1. Li₂CdSiS₄(100) surface [#82], thickness t = 8.4 Å: HSE06 calculated VBM–CBM gap 3.56 eV [experiment: bulk Li2CdSiS4 (orthorhombic, Pmn21): band gap = 3.76 eV]
2. YInBi₂, thin (110)-oriented layer, with a thickness of about 9 Å: HSE06 calculated VBM–CBM gap 0.00 eV
3. CuZnGaS₃ [#8]: HSEsol calculated VBM–CBM gap 1.82 eV
4. Co₃Ru₃Ge₂Si [#189]: HISS (remark: doubtful: the cell isn't fully relaxed) calculated VBM–CBM gap 0.00 eV
5. MgScAu₂(110) surface [#225], thickness t = 14.0 Å: r2SCAN+SOC calculated VBM–CBM gap 0.00 eV
6. RuSn₂ [#140]: HISS calculated VBM–CBM gap 0.00 eV
7. LaPtGa2Al [Imm2], (100) surface, 4.3 Å film: HSE06 calculated VBM–CBM gap 0.00 eV
8. Pd7In [I4/mmm]: r2SCAN calculated VBM–CBM gap 0.00 eV
9. V₂MoFe(110) surface [#225], thickness t = 8.3 Å: HSE06 calculated VBM–CBM gap 0.00 eV
10. La₈CuSn₂(010) surface [#2], thickness t = 12.9 Å: HSE03 calculated VBM–CBM gap 0.00 eV
11. Pt3RhAl4 [Im-3m]: SOGGA calculated VBM–CBM gap 0.00 eV
12. Ca₈PtIn₂(001) surface [#12], thickness t = 13.5 Å: HSE06 calculated VBM–CBM gap 0.00 eV
13. CrMoAs2 [Pmc21], (010) surface, 12.5 Å film: HSE06 calculated VBM–CBM gap 0.00 eV
14. Zr₈N₃O₂ [#12]: WC calculated VBM–CBM gap 0.00 eV
15. ScFe₄As₂(100) surface [#136], thickness t = 10.4 Å: PBEsol calculated VBM–CBM gap 0.00 eV
16. Ti₃S(010) surface [#63], thickness t = 9.2 Å: HSE06 calculated VBM–CBM gap 0.00 eV [experiment: bulk Ti3S (phase not stated): band gap = 0 eV (metallic, no gap)]
17. CaMgF4, (001) film, about 8 Å thick (on the ordered crystal's own axes): HSEsol calculated VBM–CBM gap 8.02 eV
18. BaH₂TeO₂F₄ [#31]: rMS-RPBEl calculated VBM–CBM gap 5.24 eV [experiment: optical gap = 5.9 eV]
19. Cs2TlSb [P21/m], (010) surface, 4.7 Å film: PBEsol calculated VBM–CBM gap 1.06 eV
20. ScGa₂CrO₆ [#146]: B3PW91 calculated VBM–CBM gap 4.73 eV
21. Cd₃Zn₃S₂TeSe₃ [#6]: GLLB-SC calculated VBM–CBM gap 1.53 eV
22. Ge₃SnSiC₃ [#8]: AK13 calculated VBM–CBM gap 0.47 eV
23. ordered Cd₀.₂₅Hg₀.₇₅Te(11-20) surface [#160], thickness t = 6.9 Å: HSE06 calculated VBM–CBM gap 1.55 eV
24. Ga₆PAs₅(100) surface [#5], thickness t = 17.9 Å: PBEsol+D3(BJ) calculated VBM–CBM gap 0.86 eV
25. Cu4Zr2Te5S [Cm]: r2SCAN calculated VBM–CBM gap 0.27 eV
26. TiNb2C2 [C2/c], (110) surface, 8.9 Å film: r2SCAN calculated VBM–CBM gap 0.00 eV
27. Ni₈Sb(001) surface [#139], thickness t = 5.4 Å: r2SCAN calculated VBM–CBM gap 0.00 eV
28. SrCO₃(010) surface [#11], thickness t = 5.1 Å: HSE06 calculated VBM–CBM gap 5.63 eV
29. ZnMoO₄ [#15], ultrathin sheet, thickness of 2 layers: HISS calculated VBM–CBM gap 4.86 eV [experiment: ZnMoO4 (P2/c): optical gap = 3.17 eV (at an unstated temperature, by optical absorption, on a powder of microcrystals)]
30. Sc₂Hf₃N₄(10-11) surface [#164], thickness t = 8.1 Å: HSE12s calculated VBM–CBM gap 0.00 eV
31. TlPbBr₃ [#63]: PBEsol calculated VBM–CBM gap 2.27 eV
32. Ti3VS8 [Immm]: HSE06 calculated VBM–CBM gap 0.00 eV